{"compound": "CuAu-I-type NiMn", "system": "at 6 GPa", "method": "DFT-PBEsol", "remark": "doubtful: the run may have ended in a false, metastable or unconverged electronic or spin state", "N(E) within ~0.4 eV of E_F [states/eV per atom]": 0.942, "max. atomic spin moment m_s [μB]": 2.757}
{"compound": "tetragonal TiPbO3", "method": "DFT-HSE06", "computed band gap E_g [eV]": 3.19}
{"compound": "AlV3C2", "space_group": "P63/mmc, hexagonal", "method": "DFT-PBEsol", "heat of formation [eV per atom]": -0.60}
{"compound": "ScCo3B2", "space_group": "P6/mmm", "system": "+1.5% biaxial strain in the (11-20) plane", "method": "revPBE", "N(E) within ~0.2 eV of E_F [states/eV per atom]": 0.600}
{"compound": "MoW2Nb", "space_group": "P2/m, monoclinic", "method": "DFT-PBEsol", "average volume per atom [Å^3/atom]": 16.0}
{"compound": "CuPt-type GaAs0.5Sb0.5", "system": "(0001)-plane biaxial strain: -2.25%, cell clamped out of plane", "method": "DFT-r2SCAN", "computed band gap E_g [eV]": 0.00, "measured": "unstrained GaAs0.5Sb0.5 (alloy, F-43m): band gap = 0.81 eV"}
{"compound": "Sr3Zr2TiO9", "space_group": "Cmmm", "system": "+2.25% shear strain between [010] and [100]", "method": "AM05", "orientationally averaged effective hole mass (harmonic average) [m_e]": 1.380}
{"compound": "CuNi", "space_group": "P-6m2, hexagonal", "system": "lattice fixed to that of NiPt", "method": "DFT-PBEsol", "ρ_0λ along c [10⁻¹⁶ Ω m²]": 14.06}
{"compound": "SnZrS2Se2", "space_group": "P3m1, trigonal", "method": "optB88-vdW", "electron effective mass [m_e]": 0.44}
{"compound": "CuLi2O2", "space_group": "Immm, orthorhombic", "method": "WC", "remark": "doubtful: a missing or small moment may come from starting with too little spin, or none", "N(E) within ~0.2 eV of E_F [states/eV per atom]": 0.654, "max. atomic spin moment m_s [μB]": 0.000, "measured": "ordered moment = 0.96 μB (orthorhombic Immm, for Cu, powder neutron diffraction)"}
{"compound": "Al3Co6TaTi2", "space_group": "Pmm2, orthorhombic", "system": "(001) in-plane biaxial strain of +0.5%", "method": "DFT-PBEsol", "N(E) within ~0.4 eV of E_F [states/eV per atom]": 0.746, "spin polarisation near the Fermi level [%]": -0.44, "max. atomic spin moment m_s [μB]": 0.276, "strain energy [meV atom⁻¹]": 0.603, "average in-plane stress (σ_xx + σ_yy)/2 (tensile > 0) [GPa]": 1.279}
{"compound": "Al4CdAs4S", "space_group": "R3m, rhombohedral", "method": "DFT-PBEsol", "remark": "without LO-TO splitting", "highest optical phonon frequency at Γ [1/cm]": 446}
{"compound": "cubic CaTiO3", "space_group": "Pm-3m", "system": "+1% biaxial strain in the (001) plane", "method": "GW (G0W0 from PBE)", "computed lowest direct bandgap [eV]": 3.715, "measured": "unstrained CaTiO3 (orthorhombic perovskite, Pnma): smallest direct gap = 3.5 eV (Gamma-Gamma, approximate)"}
{"compound": "Mo2S3Se", "space_group": "P3m1", "system": "-2% uniaxial strain along [0001]", "method": "GW (G0W0 from PBE)", "remark": "doubtful", "computed lowest direct bandgap [eV]": 1.794}
{"compound": "ZrHfSe2Te2", "system": "isolated sheet, in-plane ε_xx = ε_yy = +1.2%", "method": "DFT (LDA)", "remark": "doubtful", "N(E) within ~0.2 eV of E_F [states/eV per atom]": 0.191}
{"compound": "BiSbTe3", "system": "isolated sheet", "method": "DFT-PBE", "valence band maximum below the vacuum level [eV]": 5.20}
{"compound": "WNbS2Se2", "system": "isolated sheet, in-plane ε_xx = ε_yy = +1.5%", "method": "DFT-PBE", "mean nearest-neighbor separation [Å]": 2.491, "z_max − z_min of the atomic positions [Å]": 3.465, "shortest S–neighbor distance in the first coordination shell [Å]": 2.400, "distance from S to its farthest first-shell neighbor [Å]": 2.561}
{"compound": "LiC", "space_group": "Immm, orthorhombic", "method": "GW (G0W0 from PBE)", "computed band gap E_g [eV]": 5.48}
{"compound": "GeSb2Te4", "space_group": "R-3m, rhombohedral", "system": "-1% uniaxial strain parallel to [1-100]", "method": "DFT-PBEsol", "cell length a [Å]": 4.219, "lattice parameter c [Å]": 38.92, "mass density [g/cc]": 6.812, "mean nearest-neighbor separation [Å]": 2.968, "shortest Te–neighbor distance in the first coordination shell [Å]": 2.929, "distance from Te to its farthest first-shell neighbor [Å]": 3.243, "measured": "unstrained GeSb2Te4 (R-3m): a = 4.25, c = 41 Å (selected-area electron diffraction); unstrained GeSb2Te4 (stable, layered, R-3m): density = 6.467 g/cm³ (calculated from lattice parameters)"}
{"compound": "TlScS2", "space_group": "P63/mmc, hexagonal", "system": "(10-10)-plane biaxial strain: +2%, cell clamped out of plane", "method": "DFT-HSE06", "computed band gap E_g [eV]": 1.42, "measured": "unstrained TlScS2 (P63/mmc): band gap = 1.51 eV (optical)"}
{"compound": "WHfO5", "space_group": "Pm, monoclinic", "system": "(010) in-plane biaxial strain of -2%", "method": "DFT-PBE", "remark": "doubtful: the gap is so narrow that the bands may be crossed or inverted", "computed lowest direct bandgap [eV]": 0.261}
{"compound": "SiC3", "space_group": "Imm2, orthorhombic", "system": "+3% uniaxial strain parallel to [100]", "method": "GFN1-xTB (tight binding)", "average volume per atom [Å^3/atom]": 8.5}
{"compound": "Ni3FeMn2", "space_group": "Pmmm, orthorhombic", "method": "DFT-PBE", "N(E) within ~0.2 eV of E_F [states/eV per atom]": 1.195, "spin polarisation near the Fermi level [%]": 37.75, "max. atomic spin moment m_s [μB]": 2.357}
{"compound": "MnCo2Fe3", "space_group": "Cmmm, orthorhombic", "method": "DFT-PBE", "average volume per atom [Å^3/atom]": 11.5}
{"compound": "CuSe", "space_group": "P63/mmc", "method": "DFT-r2SCAN", "remark": "doubtful: it includes the strain energy of another functional's geometry", "energy per atom referenced to the Cmcm structure [meV atom⁻¹]": 92.09}
{"compound": "Sb4PI", "space_group": "P4mm, tetragonal", "method": "rev-vdW-DF2", "average volume per atom [Å^3/atom]": 30.1}
{"compound": "K2FeAlF7", "space_group": "Imma", "method": "PBE+U", "max. atomic spin moment m_s [μB]": 3.790}
{"compound": "SrPbTi2O6", "space_group": "I-42m", "system": "+1.5% biaxial strain in the (110) plane", "method": "DFT-PBE", "computed band gap E_g [eV]": 1.84, "measured": "Pb0.5Sr0.5TiO3 (alloy): optical gap = 3.55 eV (film)"}
{"compound": "Hf2ZrTiO8", "space_group": "P2", "system": "-0.8% uniaxial strain along [001]", "method": "DFT-PBE", "distance from O to its farthest first-shell neighbor [Å]": 2.172, "mean transverse strain ε_trans [%]": 0.290}
{"compound": "WC", "space_group": "Fm-3m, cubic", "system": "(110) in-plane biaxial strain of -0.5%", "method": "DFT-PBEsol", "wavenumber of the lowest-lying optical phonon at the Brillouin zone centre (negative if imaginary) [1/cm]": 420.6}
{"compound": "AuIr", "space_group": "Pm-3m, cubic", "method": "rSCAN", "average volume per atom [Å^3/atom]": 16.0}
{"compound": "In2GaP3", "space_group": "Imm2", "system": "-1.6% uniaxial strain along [001]", "method": "DFT-PBEsol", "remark": "without LO-TO splitting", "highest optical phonon frequency at Γ [1/cm]": 362}